{"compound": "Sb2Se2Te", "space_group": "R-3m", "system": "under biaxial strain of +1% in the (0001) plane", "method": "PET-OMAD-S+D3(BJ) (machine-learned potential)", "mean atomic volume [Å³ per atom]": 26.5, "measured": "unstrained Sb2Se2Te (R3m): volume 28.79 Å³/atom (diffraction)"}
{"compound": "HfO8Ti2Zr", "space_group": "C222", "system": "under biaxial strain of -1.5% in the (001) plane", "method": "PBEsol+U", "mean atomic volume [Å³ per atom]": 12.6}
{"compound": "BaO9Sr2Ti3", "space_group": "P-3m1", "system": "under biaxial strain of +2% in the (11-20) plane", "method": "GGA-PBEsol", "mean atomic volume [Å³ per atom]": 12.4}
{"compound": "AlCNbTi", "space_group": "P-3m1", "system": "under biaxial strain of +1.5% in the (0001) plane", "method": "GGA-PBE", "mean atomic volume [Å³ per atom]": 14.7}